We ran PBE+D3(BJ) on HfPtSe4 in P2/m ((100) plane strained biaxially by +1%) and found that its maximum first-shell bond length around selenium is 2.677 Å and its strain perpendicular to the (100) plane is -0.929 %.
We ran SCAN on rock-salt tin selenide in Fm-3m and found that its average volume per atom is 27.0 A^3/atom. In the lab, SnSe (Fm-3m) shows a volume of 27.27 Å³/atom (diffraction).
We ran GW (G0W0@PBE) on GaAlBN3 in P3m1 (at 10 GPa) and found that its computed Eg is 4.02 eV.
When PbHgTe2 in R-3m is calculated with PBE, the average volume per atom is 32.0 A^3/atom.
When Fe5Ni3 in C222 (under biaxial strain of +2% in the (001) plane, other dimensions fixed) is calculated with PBEsol, the computed Eg is 0.00 eV.
When Fe3Ni3AlSb in Amm2 (-1.5% biaxial strain in the (001) plane) is calculated with AM05, the DOS within ~0.2 eV of EF is 0.796 states/eV per atom, the spin polarisation near the Fermi level is -27.04 % and the highest spin moment of any atom is 1.955 μB.
When BaSrSnTiO6 in Pmmm (uniaxial [001] strain of +0.5%) is calculated with PBEsol, the cell parameter a is 4.025 Å, the unit-cell edge length b is 5.662 Å, the lattice constant c is 5.720 Å, the theoretical density is 6.211 g/cm3, the mean nearest-neighbor separation is 2.148 Å and the distance from strontium to the closest atom in its first coordination shell is 2.822 Å.
When Zr5Al2C3 in R-3m is calculated with PET-OMAD-S (machine-learned potential), the incompressibility is 124 GPa.